Computed values

GeN2Zn (space group #14), (010) surface, 15.9 Å film by HSE06@PBE -> calculated VBM–CBM gap 2.93 eV [measured: bulk GeN2Zn (Pna21): band gap = 3.2 eV (powder, diffuse reflectance at room temperature)]
I3PbTl (space group #63) by HSE06@PBE -> calculated VBM–CBM gap 2.76 eV [measured: band gap = 2.3 eV]
CdMg4Te5 (space group #8) by HSE06 -> calculated VBM–CBM gap 2.53 eV
Hg2Zn3S5, (11-20) film, about 8 Å thick (on the ordered crystal's own axes) by PBE0@PBE -> calculated VBM–CBM gap 3.15 eV
AlCoO3 (space group #148), (0001) surface, 8.6 Å film by PBEsol -> calculated VBM–CBM gap 1.19 eV
KLiS2Zn (space group #119), (100) surface, 7.8 Å film by PBE0@PBE -> calculated VBM–CBM gap 4.48 eV
CoFe (space group #65), (010) surface, 10.1 Å film by PBE -> calculated VBM–CBM gap 0.00 eV [measured: bulk CoFe (phase not stated): band gap = 0 eV (metallic, no gap)]
Li3Sb (space group #225), (110) surface, 9.3 Å film by PBEsol -> calculated VBM–CBM gap 0.90 eV [measured: bulk Li3Sb (β, Fm-3m): band gap = 1.25 eV]
MoReS8W2 (space group #6), 2D form, 2 layers by PBE+D3(BJ) -> calculated VBM–CBM gap 0.00 eV
FeCo4 (space group I4/mmm), (110) surface, 3.5 Å film by revPBE -> calculated VBM–CBM gap 0.00 eV
GaInSe2 (space group #186) by HSE06@PBE -> calculated VBM–CBM gap 1.06 eV
BN (space group #187), 2D form, 2 layers by PBEsol -> calculated VBM–CBM gap 4.38 eV [measured: BN (P-6m2): optical gap = 6.1 eV (film, 1 layer, 10 K, deep-UV reflectance and photoluminescence)]
Al4As3Sb (space group #25) by GW (G0W0 from PBE) -> calculated VBM–CBM gap 1.48 eV
CMgSSn (space group #160), (11-20) surface, 5.7 Å film by HSE06 -> calculated VBM–CBM gap 0.71 eV
C (space group #96) by LDA -> calculated VBM–CBM gap 5.04 eV [measured: C (diamond): band gap = 5.5 eV (indirect, CVD diamond, EELS)]
MoWS4 (space group Cm) by GLLB-SC -> calculated VBM–CBM gap 1.27 eV [measured: MoWS4 (alloy, P63/mmc): band gap = 1.4 eV (photoluminescence at ambient conditions)]
Mn2Co (space group Fmmm), (001) surface, 18.0 Å film by PBEsol -> calculated VBM–CBM gap 0.00 eV
NbSe4 (space group #124) by PBEsol -> calculated VBM–CBM gap 0.00 eV
HfO4Zr (space group #65) by HSE06@PBE -> calculated VBM–CBM gap 5.61 eV
H2Ti, slab cut parallel to the (111) plane, about 10 Å thick by WC -> calculated VBM–CBM gap 0.00 eV
Ag2F5Li2Na (space group #44) by r²SCAN+D3(BJ) -> calculated VBM–CBM gap 1.37 eV
In5GaSe3Te2S, sheet by WC -> calculated VBM–CBM gap 1.67 eV
InGaS2 (space group R3m) by LDA -> calculated VBM–CBM gap 0.79 eV
As2Ga3Sb (space group #5), (100) surface, 18.5 Å film by PBEsol -> calculated VBM–CBM gap 0.56 eV